Computed values

- (011)-oriented monoclinic CrP2O7 surface [P2_1]: r2SCAN meta-GGA (remark: may be polar) surface energy σ 0.72 J/m2
- tetragonal Ti6CN2 [P4_2/mnm]: r2SCAN meta-GGA cell volume per atom 12.5 Å^3/atom
- OsGa3 [P42/mnm]: r2SCAN meta-GGA cell volume per atom 17.9 Å^3/atom
- monoclinic lithium permanganate [P2_1/c]: r2SCAN+rVV10 E_form -1.52 eV per atom
- tetragonal Al2SiTe [P-4m2]: r2SCAN+rVV10 magnetic moment per atom 0.00 Bohr magnetons per atom
- orthorhombic cadmium orthostannate [Pbam]: G0W0 from r2SCAN lowest direct r2SCAN+G0W0 bandgap 2.20 eV, r2SCAN-based G0W0 direct–fundamental gap difference 0.05 eV
- Sr2AuSb [Fm-3m]: vdW-DF-cx computed band-gap energy 0.57 eV
- tetragonal Ga2AgAsSe2 [I-4m2]: r2SCAN+rVV10 magnetic moment per atom 0.00 Bohr magnetons per atom
- orthorhombic Sn3RbAs3 [Pnma]: r2SCAN meta-GGA r2SCAN electronic dielectric constant 11.33
- rhombohedral IrMgF6 [R-3]: r2SCAN meta-GGA (remark: the magnetic order is undecided) magnetic moment per atom 0.12 Bohr magnetons per atom
- (2-1-12)-oriented trigonal BaSiTeO6 surface [P312]: r2SCAN+rVV10 ionisation energy 6.38 eV
- monoclinic AgSbTe [C2/m]: r2SCAN+rVV10 shear modulus G 17 GPa, elastic modulus (E) 43 GPa
- Sc6Ni2Ru [I4/mcm]: r2SCAN meta-GGA mass density 4.69 g/cm³, energy above the convex hull of competing phases 39 meV/atom, cohesive energy per atom 4.77 eV per atom, N(E_F) 0.89 per eV per atom
- tetragonal Ta2Te [P4/nmm]: isotropic Eliashberg theory in r2SCAN isotropic Eliashberg T_c (r2SCAN) 11.1 K
- hexagonal NbLi2H6 [P-62m]: r2SCAN meta-GGA mass density 2.82 g/cm³, energy above the convex hull of competing phases 35 meV/atom, cohesive energy per atom 2.91 eV per atom, N(E_F) 0.17 per eV per atom
- (100)-oriented tetragonal CoSrN surface [P4_2/mmc]: r2SCAN meta-GGA work function φ 2.44 eV
- orthorhombic ordered In0.5Al0.5N [Pna2_1]: HSE06 hybrid DFT computed direct gap E_g^dir 2.78 eV, computed band gap including spin-orbit coupling 2.77 eV [experiment: In0.5Al0.5N (alloy, wurtzite, P63mc): optical gap 2.56 eV (film, sputtered on sapphire, degenerate n-type 10^20-10^21 cm-3, Burstein-Moss shifted)]
- (221)-oriented L12 scandium trialuminide surface: r2SCAN meta-GGA surface energy σ 1.50 J/m2
- B2 potassium bromide: r2SCAN meta-GGA cell volume per atom 31.4 Å^3/atom [experiment: KBr (Fm-3m): volume 35.94 Å³/atom (diffraction)]
- rhombohedral CrIn3O6 [R-3]: HSE06 hybrid DFT computed direct gap E_g^dir 3.03 eV
- tetragonal Zn2Tb3Nd [P4/mmm]: r2SCAN meta-GGA (remark: 4f moments left out) magnetic moment per atom 0.00 Bohr magnetons per atom
- triclinic copper metavanadate [P-1]: r2SCAN meta-GGA shear modulus G 30 GPa, elastic modulus (E) 72 GPa
- monoclinic Cu2B2Se3S [C2]: AFQMC on cohesion (against r2SCAN) AFQMC correction to the cohesive energy 0.00 eV per atom
- orthorhombic FeAsO3 [Pnma]: HSE06 hybrid DFT cell volume per atom 10.8 Å^3/atom